Computed values

formula & space group & case & functional & result & experiment \\
\hline
rhombohedral calcium titanium oxide (CaTiO$_3$) & R-3, #148 & - & r2SCAN+U & volume 12 Å3/atom & CaTiO3 (Pnma): volume 11.17 Å³/atom (298 K, diffraction) \\
TiH3 & Fm-3m & - & DFT-r2SCAN & mass per unit volume 3.79 g/cc; energy above the lowest-energy combination of other phases 228 meV atom⁻¹; crystal binding energy relative to isolated atoms 3.10 eV atom⁻¹; N(E$_F$) 0.36 per eV per atom & - \\
orthorhombic Mn$_5$CuAu$_3$ intermetallic & Amm2, #38 & - & DFT-r2SCAN & magnetic moment 0.0 Bohr magnetons per atom & - \\
monoclinic BaCO$_3$·H$_2$O & P2$_1$/m, #11 & - & r2SCAN+rVV10 & magnetic moment 0.0 Bohr magnetons per atom & - \\
hexagonal HfIrPtSn intermetallic & P6$_3$/mmc, #194 & - & DFT-r2SCAN & mass per unit volume 15.70 g/cc; energy above the lowest-energy combination of other phases 143 meV atom⁻¹; crystal binding energy relative to isolated atoms 6.30 eV atom⁻¹; N(E$_F$) 0.61 per eV per atom & - \\
orthorhombic tungsten semicarbide (W$_2$C) & Pnma, #62 & - & DFT-r2SCAN & calculated VBM–CBM gap 0.0 eV & W2C (hexagonal): band gap 0 eV (a metal, no gap) \\
rhombohedral sodium thallium gold telluride (Na$_2$TlAu$_3$Te$_3$) & R-3c, #167 & nonmagnetic calculation & r2SCAN+rVV10 & volume 27 Å3/atom & - \\
U2IrGe2 & C2/m & no spin & DFT-r2SCAN & formation energy per atom -0.4 eV atom⁻¹ & - \\
rhombohedral nickel manganese iodide (NiMnI$_2$) & R3m, #160 & - & r2SCAN+rVV10 & maximum on-site magnetic moment 4.12 μB; saturation magnetisation μ_0M_s 0.00 T; magnetic energy difference ΔE = E$_{other}$ − E$_{FM}$ (lowest-energy other order) -1 meV per magnetic atom & - \\
rhombohedral PbMn$_2$O$_6$C & R-3, #148 & - & r2SCAN+rVV10 & magnetic moment 0.0 Bohr magnetons per atom & - \\
IrSi3P3 & Cm & start: r²SCAN & G₀W₀@r2SCAN & G0W0-corrected r2SCAN minimum direct band gap 2.49 eV; energy of the minimum direct gap above E$_g$ in r²SCAN-based G₀W₀ 0.57 eV & smallest direct gap 1.8 eV (powder, diffuse reflectance) \\
monoclinic sodium nickel fluoride (NaNi$_2$F$_6$) & C2, #5 & - & r2SCAN+rVV10 & magnetic moment 0.0 Bohr magnetons per atom & - \\
cubic lutetium aluminum fluoride (LuAlF$_6$) & Fm-3m, #225 & - & DFT-HSE06 & calculated direct band gap 9.47 eV; mass per unit volume 4.28 g/cc; energy above the lowest-energy combination of other phases -14 meV atom⁻¹ & - \\
tetragonal YNb$_2$Ir$_3$ intermetallic & P4/mmm, #123 & - & DFT-r2SCAN & mass per unit volume 13.78 g/cc; energy above the lowest-energy combination of other phases 137 meV atom⁻¹; crystal binding energy relative to isolated atoms 6.95 eV atom⁻¹; N(E$_F$) 0.88 per eV per atom & - \\
In2AlRhS6 & R3 & - & r2SCANh & volume 19 Å3/atom & - \\
rhombohedral iron cobalt rhodium arsenide (Fe$_3$Co$_3$RhAs) & R-3m, #166 & - & DFT-r2SCAN & mass per unit volume 8.83 g/cc; energy above the lowest-energy combination of other phases 175 meV atom⁻¹; crystal binding energy relative to isolated atoms 4.69 eV atom⁻¹; N(E$_F$) 0.46 per eV per atom & - \\
cubic zirconium trifluoride (ZrF$_3$) & Pm-3m, #221 & - & DFT-PBE & formation energy per atom -3.3 eV atom⁻¹ & ZrF3 (phase not stated): formation enthalpy -1441.6 kJ/mol \\
hexagonal potassium magnesium beryllium fluoride (KMgBe$_3$F$_9$) & P-6c2, #188 & - & an optimally tuned hybrid (PBE-based) & offset of the lowest direct gap above the band gap, calculated with the optimally tuned hybrid 0.12 eV; optimally tuned α$_{SR}$ 49.5 %; spread of the Wannier function used for tuning 0.54 Å² & - \\
cubic magnesium zirconium nitride (MgZrN$_2$) & Fd-3m, #227 & - & DFT-r2SCAN & volume 12 Å3/atom & - \\
CdCl2-type CoCl2 & R-3m & - & r2SCAN+rVV10 & E$_{exf}$ 13.9 meV/Å² & - \\
TiCoBe2Ge & I4/mmm & - & DFT-r2SCAN & mass per unit volume 5.71 g/cc; energy above the lowest-energy combination of other phases 67 meV atom⁻¹; crystal binding energy relative to isolated atoms 4.52 eV atom⁻¹; N(E$_F$) 0.25 per eV per atom & - \\
cubic hafnium ruthenium boride (HfRu$_3$B) & Pm-3m, #221 & - & DFT-r2SCAN & formation energy per atom -0.5 eV atom⁻¹ & - \\
BaSrZnWO6 & I-4 & - & DFT-HSE06 & formation energy per atom -2.5 eV atom⁻¹ & - \\
Cs2FeAuF6 & Fm-3m & - & r2SCAN+U & formation energy per atom -2.4 eV atom⁻¹ & - \\
tetragonal ZrTiNbCu intermetallic & P4/nmm, #129 & - & r2SCAN+rVV10 & magnetic moment 0.0 Bohr magnetons per atom & - \\
rhombohedral nickel cobalt aluminum oxide (NiCoAl$_2$O$_6$) & R3, #146 & - & r2SCAN+U & calculated direct band gap 1.18 eV & - \\
monoclinic strontium cobalt oxide (Sr$_4$Co$_2$O$_7$) & C2/m, #12 & - & r2SCAN+U & maximum on-site magnetic moment 1.74 μB; saturation magnetisation μ_0M_s 0.00 T; magnetic energy difference ΔE = E$_{other}$ − E$_{FM}$ (lowest-energy other order) -18 meV per magnetic atom & - \\
rhombohedral MgK$_4$Te$_3$O$_{12}$ & R-3m, #166 & - & DD-RSH-CAM with spin-orbit coupling & calculated VBM–CBM gap 5.3 eV & - \\
ScPb2 & Cmcm & - & DFT-r2SCAN & B$_0$ 60 GPa & - \\
rhombohedral sodium silver bromide (NaAgBr$_2$) & R-3m, #166 & - & DFT-r2SCAN & mass per unit volume 4.78 g/cc; energy above the lowest-energy combination of other phases 11 meV atom⁻¹; crystal binding energy relative to isolated atoms 2.77 eV atom⁻¹ & - \\
rhombohedral beryllium tungsten nitride (BeWN$_2$) & R3m, #160 & - & DFT-r2SCAN & mass per unit volume 10.34 g/cc; energy above the lowest-energy combination of other phases -91 meV atom⁻¹; crystal binding energy relative to isolated atoms 6.25 eV atom⁻¹ & - \\
orthorhombic calcium tin hydride (Ca$_3$SnH$_2$) & Cmcm, #63 & - & r2SCAN+rVV10 & mass per unit volume 3.08 g/cc; energy above the lowest-energy combination of other phases -29 meV atom⁻¹; crystal binding energy relative to isolated atoms 3.23 eV atom⁻¹ & - \\